Task: estimate the DFT (PBEsol) result for Co2HfSi2 (space group I4/mmm) (-0.8% isotropic strain within the (001) plane).
Answer: cell volume per atom 12.9 A^3/atom

Task: estimate the DFT (PBE) result for CuZnF3 (space group Cmcm) (external pressure of 16 GPa).
Answer: cell volume per atom 10.1 A^3/atom

Q: What does DFT (PBEsol) give for KBaZrNbO6 (space group F-43m)?
A: The cell volume per atom is 13.7 A^3/atom.

Task: estimate the DFT (PBE) result for In5S5Cl (space group P21/m) (+0.75% isotropic strain within the (001) plane).
Answer: cell volume per atom 25.3 A^3/atom
As measured, unstrained In5S5Cl (P21/m) has a volume of 23.65 Å³/atom (diffraction).

Task: estimate the r2SCAN meta-GGA result for Sn3Ge4Si3 (space group Cm) (+1% isotropic strain within the (11-20) plane).
Answer: cell volume per atom 25.8 A^3/atom

Task: estimate the PBE+D3 result for rock-salt CsCl (space group Fm-3m).
Answer: cell volume per atom 44.7 A^3/atom
In experiments on CsCl (Fm-3m), the volume is 43.24 Å³/atom (diffraction).

Q: What does PET-OMat-S (machine-learned potential) give for RuFe (space group Cmmm)?
A: The cell volume per atom is 13.2 A^3/atom.

Q: What does DFT (PBE) give for NbWO4 (space group Cmmm) (+2% isotropic strain within the (001) plane)?
A: The cell volume per atom is 11.9 A^3/atom.